Computed values

Calculations on MgSc2Ni [P4/mmm] with revTPSS yield a theoretical VBM–CBM gap of 0.0 eV.
With GW (G₀W₀@r2SCAN), we obtain for Mg2SnS4 [I-42m] a theoretical VBM–CBM gap of 4.4 eV. In the lab, Mg2SnS4 (orthorhombic, Pnma) shows a band gap of 2.05 eV (approximate).
Calculations on Cs2TaOI5 [I4mm] with DD-RSH-CAM yield a theoretical VBM–CBM gap of 3.0 eV.
Calculations on LaYRh2In4 [C2/m] (external pressure of 4.5 GPa) with optB88-vdW yield a theoretical VBM–CBM gap of 0.0 eV.
Calculations on Ti5Sn [Cmmm] with PBEsol yield a theoretical VBM–CBM gap of 0.0 eV.
Calculations on Cs2PdTe2 [Immm] with OFR2 yield a theoretical VBM–CBM gap of 0.9 eV.
With HSE06, we obtain for In12C2P3N [P1] (-1.2% biaxial strain in the (001) plane) a theoretical VBM–CBM gap of 0.0 eV.
With evGW0@r2SCAN, we obtain for nitrogen monosulfide (NS) [P2_1/c] a theoretical VBM–CBM gap of 4.6 eV.
Calculations on CaPdPO6 [P312] with HISS yield a theoretical VBM–CBM gap of 0.0 eV.
Calculations on C8H9N3O2Se2 [P-1] (on the lattice of C8H9N3O2S2) with r2SCAN yield a theoretical VBM–CBM gap of 2.6 eV.
Calculations on ZrPd5Ga [P4/mmm] (+2% uniaxial strain along [001]) with AM05 yield a theoretical VBM–CBM gap of 0.0 eV.
With r2SCAN, we obtain for Hf4Al3 [P6/mmm] a theoretical VBM–CBM gap of 0.0 eV.
Calculations on Mn2PtNiN [P4/mmm] (at 10 GPa) with PBEsol yield a theoretical VBM–CBM gap of 0.0 eV.
Calculations on GeSi6C [R3m] with MS-PBEl yield a theoretical VBM–CBM gap of 0.0 eV.
Calculations on Ta2IrAl3 [P6_3/mmc] with optB88-vdW yield a theoretical VBM–CBM gap of 0.0 eV.
Calculations on Ti2Fe2Ir2SnAl [P-4m2] (-3% strain applied along the [110] axis) with HISS yield a theoretical VBM–CBM gap of 0.0 eV.
Calculations on C7H3F2As [P2_1/m] (external pressure of 4 GPa) with rVV10 (remark: doubtful: the cell isn't fully relaxed) yield a theoretical VBM–CBM gap of 1.7 eV.
With HLE17, we obtain for CrSeBr [C2/m] a theoretical VBM–CBM gap of 0.8 eV.
With SCAN, we obtain for NbRu4Ge3 [I4/mmm] a theoretical VBM–CBM gap of 0.0 eV.
Calculations on Sn4N5 [C2/m] with MS-B86bl yield a theoretical VBM–CBM gap of 0.0 eV.
Calculations on Pt4S3SeTe4 [P3m1] with MN12-SX yield a theoretical VBM–CBM gap of 0.0 eV.
Calculations on InNi7O12 [Im-3] with N12 yield a theoretical VBM–CBM gap of 0.0 eV.
Calculations on anti-CdI2-type Ti2O [P-3m1] with vdW-DF3-opt2 yield a theoretical VBM–CBM gap of 0.0 eV.
With r2SCAN, we obtain for MgGeN2 [R-3m] (-0.5% uniaxial strain along [1-100]) a theoretical VBM–CBM gap of 3.0 eV. In experiments on MgGeN2 (Pna21), the band gap is 4.28 eV (film, optical transmittance).
With HSE06, we obtain for VMo5Sn2 [P-4m2] a theoretical VBM–CBM gap of 0.0 eV.
Calculations on Cd3Zn2S5 [I-4m2] with PBEsol yield a theoretical VBM–CBM gap of 1.3 eV.
With DD-RSH-CAM, we obtain for CTe2 [R-3c] a theoretical VBM–CBM gap of 1.9 eV.
Calculations on TiZn7 [Fm-3m] with r2SCAN yield a theoretical VBM–CBM gap of 0.0 eV.
With HSE06+D3(BJ), we obtain for VTaCTe2 [P3m1] a theoretical VBM–CBM gap of 0.0 eV.
With LDA, we obtain for orthorhombic trichromium dicarbide a theoretical VBM–CBM gap of 0.0 eV. When it is measured, the band gap is 0 eV (metallic, no gap).
With HSE06, we obtain for NaMgYI6 [P312] (at the lattice parameters of NaMgBiI6) a theoretical VBM–CBM gap of 3.9 eV.
Calculations on In2SbAs [P-6m2] with LDA yield a theoretical VBM–CBM gap of 0.0 eV. Experimentally, InAs0.50Sb0.50 (alloy, zinc blende, F-43m) has a band gap of 0.11 eV (film, 5 K, magneto-infrared transmission).